Q: What does optB86b-vdW give for RbAgC2 (space group P4/mmm) (remark: without LO-TO splitting)?
A: The highest-frequency Γ mode without LO–TO splitting is 1969 cm^-1.
Experiment gives it a highest zone-centre phonon of 1961 cm⁻¹ (powder, Raman).

Q: What does AM05 give for Li3Tl (space group Fm-3m) (at 3 GPa) (remark: without LO-TO splitting)?
A: The highest-frequency Γ mode without LO–TO splitting is 412 cm^-1.

Task: estimate the r²SCAN result for Na2SnSTe2 (space group P3m1) (remark: without LO-TO splitting).
Answer: highest-frequency Γ mode without LO–TO splitting 232 cm^-1

Task: estimate the HSE06 result for Mg2BiN (space group R-3m) (remark: without LO-TO splitting).
Answer: highest-frequency Γ mode without LO–TO splitting 464 cm^-1